Ge₂Ir₃Pt in P6̄m2; PBEsol; density of states within about 0.2 eV of the Fermi energy 0.396 states/eV per atom
As₂La₂Pd in P6₃/mmc, at 1 GPa; PBEsol; density of states within about 0.2 eV of the Fermi energy 0.232 states/eV per atom
Cu₃P₂Y in P3̄m1; r²SCAN+rVV10+SOC; density of states within about 0.2 eV of the Fermi energy 0.066 states/eV per atom
SSc₄ in Cmce; TM; density of states within about 0.2 eV of the Fermi energy 1.348 states/eV per atom
Sc3NbMn4 in Pmmm; PBEsol; density of states within about 0.2 eV of the Fermi energy 1.271 states/eV per atom; degree of spin polarisation around EF -75.80 %; maximum local spin moment 1.818 Bohr magnetons
Hf₂S (dihafnium sulfide) in P6₃/mmc, -2.4% uniaxial strain along [1-100]; WC (remark: doubtful); density of states within about 0.2 eV of the Fermi energy 0.524 states/eV per atom
Hf3Sn in P63/mmc; PBEsol+SOC; density of states within about 0.2 eV of the Fermi energy 0.780 states/eV per atom
Ca₂Ge₃InIr₄ in P4̄m2, -3.6% uniaxial strain along [001]; r²SCAN+D3(BJ); density of states within about 0.2 eV of the Fermi energy 0.412 states/eV per atom; strain-induced change in total energy 7.643 meV atom⁻¹; uniaxial stress (tension positive) -3.832 GPa
C₄ScZr in P6/mmm, on the lattice of ZrScB4; r2SCAN; density of states within about 0.2 eV of the Fermi energy 0.349 states/eV per atom
CoNiPtSi₆ in P3m1; PBEsol; density of states within about 0.2 eV of the Fermi energy 0.189 states/eV per atom
Ag₂Nb₂S₅Se in Cm; PBEsol; density of states within about 0.2 eV of the Fermi energy 0.082 states/eV per atom
ClIP₂Zn₄ in R3̄m; PBEsol; density of states within about 0.2 eV of the Fermi energy 0.186 states/eV per atom
PtNiCu3Al5 in Cm; LDA; density of states within about 0.2 eV of the Fermi energy 0.292 states/eV per atom
SrRuO₃ (SRO) in Imma; BLYP; density of states within about 0.2 eV of the Fermi energy 0.414 states/eV per atom; degree of spin polarisation around EF -35.39 %; maximum local spin moment 1.272 Bohr magnetons [expt.: SrRuO3 (Pnma): ordered moment 1.4 μB (for Ru, neutron powder diffraction)]
CrIr₆V in P4/mmm; LDA; density of states within about 0.2 eV of the Fermi energy 0.728 states/eV per atom; degree of spin polarisation around EF 36.93 %; maximum local spin moment 1.255 Bohr magnetons; magnetocrystalline anisotropy energy E_MCA (positive favors an easy axis) -0.091 meV atom⁻¹; magnetocrystalline anisotropy constant K (K > 0 for an easy axis) -1.094 MJ/m³; orbital magnetic moment of the most magnetic element 0.019 Bohr magnetons
InIr₇ in Fm3̄m; TASK (remark: doubtful); density of states within about 0.2 eV of the Fermi energy 0.656 states/eV per atom
Al₅HfNi₂ in I4/mmm; AM05; density of states within about 0.2 eV of the Fermi energy 0.302 states/eV per atom
IrMoNi in P2₁/m, -1.5% biaxial strain in the (001) plane, other dimensions held; SOGGA; density of states within about 0.2 eV of the Fermi energy 0.735 states/eV per atom
AgPdY₂ in Fm3̄m; r²SCAN-L; density of states within about 0.2 eV of the Fermi energy 0.722 states/eV per atom; ⟨vF⟩ 5.280 10⁵ m/s
MnGaGe in P4/nmm, +2.4% biaxial strain in the (001) plane; rSCAN; density of states within about 0.2 eV of the Fermi energy 0.531 states/eV per atom; degree of spin polarisation around EF -22.20 %; maximum local spin moment 3.124 Bohr magnetons [expt.: unstrained MnGaGe (Cu2Sb type, P4/nmm): ordered moment 1.66 μB (for Mn, M(I) site)]
FeAl in Pm-3m, +2% uniaxial strain along [110], other dimensions held; r²SCAN+SOC (remark: doubtful: the run may have ended in a false, metastable or unconverged electronic or spin state); density of states within about 0.2 eV of the Fermi energy 1.118 states/eV per atom; maximum local spin moment 1.876 Bohr magnetons; maximum absolute site-resolved orbital moment m_orb 0.067 Bohr magnetons [expt.: unstrained FeAl (Pm-3m): ordered moment 0 μB (for Fe)]
HfSbSc in P4/nmm; HSE06; density of states within about 0.2 eV of the Fermi energy 0.571 states/eV per atom
Cu₄HgS₅ in I4̄; PBEsol; density of states within about 0.2 eV of the Fermi energy 0.711 states/eV per atom
BCo₆Ga₂ in P6̄2m, spins ferromagnetic; r2SCAN; density of states within about 0.2 eV of the Fermi energy 0.967 states/eV per atom; degree of spin polarisation around EF -77.65 %; maximum local spin moment 1.627 Bohr magnetons